First-principles data

Q: What does PBEsol give for KO (P63/mmc)?
A: The cell volume per atom is 17.6 Å³ per atom.
When KO (Cmce) is measured, the volume is 19.10 Å³/atom (diffraction).

Task: estimate the LDA result for AlGa3Se4 (C2).
Answer: conduction-band effective mass 0.19 m_e

Q: What does r²SCAN give for Ga2Te5 (digallium pentatelluride) (I4/m) (remark: without LO-TO splitting)?
A: The highest optical phonon frequency at Γ is 233 cm^-1.

Task: estimate the PBEsol+D3(BJ) result for antifluorite lithium telluride (-1% equibiaxial strain in (001)).
Answer: calculated bandgap 2.19 eV